Computed values

Hf2ZnAl3 (R-3m) was studied in LDA, where its density of states within about 0.2 eV of the Fermi energy equals 0.426 states/eV per atom.
Within HSE06, SnCd3Se2Te2 (No. 160) (with the lattice vectors of SnGe3Se2Te2) is found to have a density of states within about 0.2 eV of the Fermi energy of 0.119 states/eV per atom.
TiNb4AlC2 (No. 187) was studied in r2SCAN+SOC, where its density of states within about 0.2 eV of the Fermi energy equals 0.746 states/eV per atom.
Ni2Ge (dinickel germanide) (No. 194) (+1% (11-20) biaxial strain) was studied in PBEsol, where its density of states within about 0.2 eV of the Fermi energy equals 0.617 states/eV per atom, its strain energy equals 1.807 meV/atom and its mean in-plane normal stress in the tension-positive convention equals 2.299 GPa.
Within HSE06, ordered Sr0.5Ba0.5Br (No. 166) is found to have a density of states within about 0.2 eV of the Fermi energy of 0.420 states/eV per atom, a ⟨vF⟩ of 3.103 10⁵ m/s, a G_VRH of 5.07 GPa, a Young's modulus (Voigt–Reuss–Hill average) of 13.75 GPa, an elastic stiffness c11 of 23.04 GPa and an elastic stiffness c12 of 10.30 GPa.
Within PBEsol, Pt (Fm-3m) (+2.25% biaxial strain in the (111) plane) is found to have a density of states within about 0.2 eV of the Fermi energy of 1.729 states/eV per atom, a ⟨vF⟩ of 4.318 10⁵ m/s, an orientationally averaged unscreened plasma frequency of 8.862 eV, an ωp (basal plane) of 8.517 eV, a Drude plasma frequency for light polarized along c of 9.516 eV and a bulk resistivity × MFP, directional mean of 3.620 10⁻¹⁶ Ω m². Experiment gives unstrained Pt (Fm-3m) a plasma energy of 5.15 eV (Drude fit by eye to infrared optical constants). Experiment gives unstrained Pt (fcc, Fm-3m) a plasma energy of 5.15 eV (optical).
Within HSE06, Si5C3Ge2 (No. 119) (+1.6% (001) biaxial strain) is found to have a density of states within about 0.2 eV of the Fermi energy of 0.078 states/eV per atom and a mean in-plane normal stress in the tension-positive convention of 3.424 GPa.
Within HSE06, LaNi3Ag2 (No. 65) (with the lattice vectors of LaNi3Cu2) is found to have a density of states within about 0.2 eV of the Fermi energy of 0.335 states/eV per atom.
ordered Sr0.5Ca0.5Ag (No. 38) was studied in r2SCAN, where its density of states within about 0.2 eV of the Fermi energy equals 0.582 states/eV per atom, its ⟨vF⟩ equals 5.449 10⁵ m/s, its orientationally averaged unscreened plasma frequency equals 4.554 eV and its bulk resistivity × MFP, directional mean equals 15.60 10⁻¹⁶ Ω m².
Within vdW-DF-cx, tetragonal SrCuO2 ([110]–[001] shear strain: +2.25%) is found to have a density of states within about 0.2 eV of the Fermi energy of 0.185 states/eV per atom, a ⟨vF⟩ of 6.585 10⁵ m/s, a strain energy of 1.246 meV/atom and a τ of 1.345 GPa.
Lu6Al2O (No. 225) was studied in TM, where its density of states within about 0.2 eV of the Fermi energy equals 0.808 states/eV per atom.
Within TPSS, SnGe3 (P-4m2) (+0.5% biaxial strain in the (001) plane) is found to have a density of states within about 0.2 eV of the Fermi energy of 0.066 states/eV per atom, a strain energy of 0.407 meV/atom and a mean in-plane normal stress in the tension-positive convention of 0.461 GPa.
CaCo2SiP (No. 107) was studied in BEEF-vdW, where its density of states within about 0.2 eV of the Fermi energy equals 0.683 states/eV per atom.
Within HISS+SOC, BaPdZnAs2 (No. 119) is found to have a density of states within about 0.2 eV of the Fermi energy of 0.430 states/eV per atom.
Within PBEsol, MoCo3 (No. 59) is found to have a density of states within about 0.2 eV of the Fermi energy of 0.908 states/eV per atom, a spin polarization near the Fermi level of -9.11 % and a largest local magnetic moment (spin contribution) of 0.684 Bohr magnetons.
Within BLYP, HgGa4P4Te (No. 160) (-2.4% (0001) biaxial strain) is found to have a density of states within about 0.2 eV of the Fermi energy of 0.124 states/eV per atom.